Calculated properties

| compound | symmetry | theory | remark | spin moment per Cr atom [μB] | lab value |
|---|---|---|---|---|---|
| Cr₅Ge₃ | I4/mcm | BLYP | - | 1.71 | - |
| spinel HgCr₂S₄ | - | RPBE | - | 2.77 | ordered moment = 2.7 μB (for Cr, give or take 0.1, at 1.5 K, by neutron diffraction, on a powder) |
| CrCl3 | C2/m | revPBE | it relaxed far from the starting structure | 2.71 | CrCl3 (hexagonal): ordered moment = 2.7 μB (for Cr, neutron diffraction) |
| monoclinic CrS | - | r2SCANh | - | 3.40 | ordered moment = 3.4 μB (monoclinic, for Cr, neutron diffraction) |
| K₃Cr₂P₃S₁₂ | P2₁/c | BLYP | it relaxed far from the starting structure | 2.67 | - |